Computed values

O5PbTi2 [Pmmn] (at p = 4.5 GPa) was studied in DFT-PBEsol, where its mean atomic volume equals 11.5 Å3/atom. Within PET-OMAD-S (machine-learned potential), NaAuO2 (sodium aurate) [C2/m] is found to have a mean atomic volume of 13.4 Å3/atom. L21 CuNi2Sb was studied in SCAN, where its mean atomic volume equals 12.9 Å3/atom. Hf2N4RuZr [P-6m2] was studied in DFT-PBEsol, where its mean atomic volume equals 11.1 Å3/atom. ordered Zr0.25Ti0.75S2 [R-3m] (at p = 1.5 GPa) was studied in DFT-PBEsol, where its mean atomic volume equals 19.0 Å3/atom. Hf2SSeTe2 [P3m1] was studied in r2SCAN+rVV10, where its mean atomic volume equals 27.3 Å3/atom. Within r2SCAN+rVV10, CuNiCo4 [F-43m] is found to have a mean atomic volume of 11.4 Å3/atom. SnSi7 [P-4m2] was studied in GFN1-xTB (tight binding), where its mean atomic volume equals 23.0 Å3/atom. AlGaO6Zn3 [R3m] was studied in DFT (LDA), where its mean atomic volume equals 10.6 Å3/atom. AtCa2P [R-3m] was studied in PET-MAD-S 1.6+D3(BJ) (machine-learned potential), where its mean atomic volume equals 30.4 Å3/atom. c-boron nitride (uniaxial strain ε = -1% along [001]) was studied in DFT-r2SCAN, where its mean atomic volume equals 5.8 Å3/atom. When unstrained BN (F-43m) is measured, the volume is 5.91 Å³/atom (diffraction). Within PET-OMAD-S (machine-learned potential), LuWO4 [P2/c] (at 5 GPa) is found to have a mean atomic volume of 11.9 Å3/atom. Within r2SCAN+rVV10, MgC2 (magnesium acetylide) [P42/mnm] is found to have a mean atomic volume of 12.6 Å3/atom. Within DFT (LDA), Bi2GeSe6Si [P31m] is found to have a mean atomic volume of 26.0 Å3/atom. Within DFT-HSE06, ordered Al0.25In0.75 [P63/mmc] is found to have a mean atomic volume of 24.5 Å3/atom. AgCuHf [P4/nmm] was studied in optB86b-vdW, where its mean atomic volume equals 16.6 Å3/atom. MgIn2Se4 (magnesium indium selenide) [Fd-3m] was studied in r2SCAN+D3(BJ)-ATM, where its mean atomic volume equals 25.7 Å3/atom. Within DFT-PBEsol, BaLi2Te2 [I4/mmm] is found to have a mean atomic volume of 27.4 Å3/atom. Within DFT-PBEsol, InVO4 [Cmcm] (-0.8% uniaxial strain along [100]) is found to have a mean atomic volume of 13.6 Å3/atom. As measured, unstrained InVO4 (Cmcm) has a volume of 13.53 Å³/atom (diffraction). Within PET-OMat-S (machine-learned potential), CuPdScY [Amm2] is found to have a mean atomic volume of 20.3 Å3/atom. Within DFT-r2SCAN, ordered Sn0.2Si0.8C [I-4m2] is found to have a mean atomic volume of 11.3 Å3/atom. Within PET-MAD-S 1.6+D3(BJ) (machine-learned potential), alpha-mercury sulfide is found to have a mean atomic volume of 23.9 Å3/atom. Measurements on it find a volume of 23.55 Å³/atom (diffraction). Within DFT-r2SCAN, CCdHf2 [R-3m] is found to have a mean atomic volume of 17.4 Å3/atom. CGa3N3Sn [Pm] was studied in DFT-PBEsol, where its mean atomic volume equals 12.6 Å3/atom. MnPb4 [Im-3m] was studied in DFT-HSE06, where its mean atomic volume equals 30.5 Å3/atom. HgPbSeTe [P3m1] was studied in DFT-PBEsol, where its mean atomic volume equals 36.4 Å3/atom. Within SevenNet-l3i5 (machine-learned potential), SrZn4 [I4/mmm] is found to have a mean atomic volume of 20.3 Å3/atom. Within r2SCAN+SOC, Cu3HgPd2 [P4/mmm] is found to have a mean atomic volume of 14.1 Å3/atom. Al8CoFeMn2 [I4/mmm] was studied in DFT-HSE06 (remark: doubtful), where its mean atomic volume equals 12.9 Å3/atom. La2IrNi [R3m] was studied in r2SCAN+rVV10, where its mean atomic volume equals 27.4 Å3/atom. Within DFT-HSE06, AuCuLiPSe4 [I-4] (uniaxial strain ε = +1% along [001]) is found to have a mean atomic volume of 22.5 Å3/atom. Within DFT (LDA), B2 RuGa [Pm-3m] is found to have a mean atomic volume of 13.1 Å3/atom. In experiments on RuGa (Pm-3m), the volume is 13.64 Å³/atom (diffraction).